{"compound": "CaCu5-type ThCo5", "method": "r2SCAN meta-GGA", "N(E) within ~0.2 eV of E_F [states/eV per atom]": 1.089, "spin polarisation in the vicinity of the Fermi level [%]": -77.40, "largest single-site spin moment (m_max) [μ_B]": 1.706, "expt.": "ordered moment 1.16 μB (for Co, magnetization)"}
{"compound": "polar orthorhombic HfO2", "space_group": "Pca21, orthorhombic", "system": "+1.6% uniaxial strain along [010]", "method": "DFT (PBEsol)", "total (electronic + ionic) dielectric constant": 22.0, "expt.": "HfO2 (orthorhombic ferroelectric, Pca21): static permittivity 30 (approximate value, polycrystalline film)"}